Simulation summary

AlInAsSb [#156], (11-20) surface plane, 4.3 Å film / LDA / calculated smallest direct gap: 1.527 eV
TiHfO4 [#18], (010) surface plane, 5.1 Å film / GGA-PBEsol / calculated smallest direct gap: 3.041 eV
Mg3HgS2Se2 [#156], (11-20) surface plane, 8.3 Å film / r²SCAN / calculated smallest direct gap: 2.446 eV
M'-TaYO4 / PBE0@PBE / calculated smallest direct gap: 7.047 eV [experiment: TaYO4 (C2/c): band gap 5.0 eV (transmittance)]
Al2BN3 [Cmc21], (100) surface, 4.5 Å film / PBE0@PBE / calculated smallest direct gap: 3.603 eV
Ti4N4Cl3Br [Fmm2] / PBE0 / calculated smallest direct gap: 2.326 eV
HfO2 [Pca21], (010) surface, 5.0 Å film / GGA-PBE / calculated smallest direct gap: 3.628 eV [experiment: bulk HfO2 (phase not stated): smallest direct gap 5.9 eV]
Bi2Sb2Se3Te3 [C2/m], (010) surface, 6.3 Å film / LDA (remark: doubtful: the gap is so narrow that the bands may be crossed or inverted) / calculated smallest direct gap: 0.083 eV
Al2TeSe [#160] / LDA / calculated smallest direct gap: 1.128 eV
Cs2Te [#62], (010) surface plane, 8.6 Å film / PBE0@PBE / calculated smallest direct gap: 2.822 eV [experiment: bulk Cs2Te (Pnma): band gap 3.3 eV]
akimotoite (MgSiO3) / GGA-PBE / calculated smallest direct gap: 5.850 eV [experiment: MgSiO3 (enstatite, Pbca): band gap 8.8 eV (300 K, normal-incidence specular reflectance)]
W2Se3S [Cm] / HSE06@PBE / calculated smallest direct gap: 1.925 eV
Ba2PCl [#166], (11-20) surface plane, 6.9 Å film / GGA-PBE / calculated smallest direct gap: 0.594 eV
A-type La2O3, (001) surface plane, 12.1 Å film / HSE / calculated smallest direct gap: 5.565 eV [experiment: La2O3 (C-form, Ia-3): optical gap 5.6 eV (film, onset of strong absorption, UV absorption edge)]
GaInSe2 [#156], two-dimensional structure, 1 layer / PBE0@PBE / calculated smallest direct gap: 3.113 eV
NaCl, (110) surface plane, 7.9 Å film / LDA / calculated smallest direct gap: 4.181 eV [experiment: bulk NaCl (Fm-3m): band gap 8.8 eV (single crystal, approximate, from Wannier-Mott exciton series limit)]
theta-Al2O3, (001) surface plane, 10.9 Å film / HSE / calculated smallest direct gap: 4.415 eV [experiment: bulk Al2O3 (R-3c): band gap 9.0 eV]
GaAl3As3Bi [#160], (11-20) surface plane, 4.1 Å film / HSE / calculated smallest direct gap: 2.471 eV
chalcopyrite CdSiAs2, (110) surface plane, 6.3 Å film / HSE06@PBE / calculated smallest direct gap: 1.005 eV [experiment: bulk CdSiAs2 (I-42d): band gap 1.6 eV]
wurtzite GaP [P63mc], (10-10) surface, 16.6 Å film / HSE06@PBE / calculated smallest direct gap: 2.218 eV [experiment: GaP (P63mc): band gap 2.19 eV (nanostructure, film, 10 K, photoluminescence excitation)]
C [Fd-3m], (110) surface, 15.1 Å film, hydrogen-capped / PBE+D3(BJ) (remark: doubtful) / calculated smallest direct gap: 3.785 eV [experiment: bulk C (diamond, Fd-3m): smallest direct gap 7.3 eV (Γ25'v to Γ15c)]
Bi2Br3I3 [Cm], sheet, 1 layer / GGA-PBE / calculated smallest direct gap: 2.717 eV
perovskite ZrBaS3 / GGA-PBEsol / calculated smallest direct gap: 0.963 eV [experiment: band gap 1.96 eV (orthorhombic perovskite, single crystal, 80 K, photoluminescence)]
Sn3Ge [#156], (11-20) surface plane, 6.8 Å film, hydrogen-capped / LDA / calculated smallest direct gap: 1.162 eV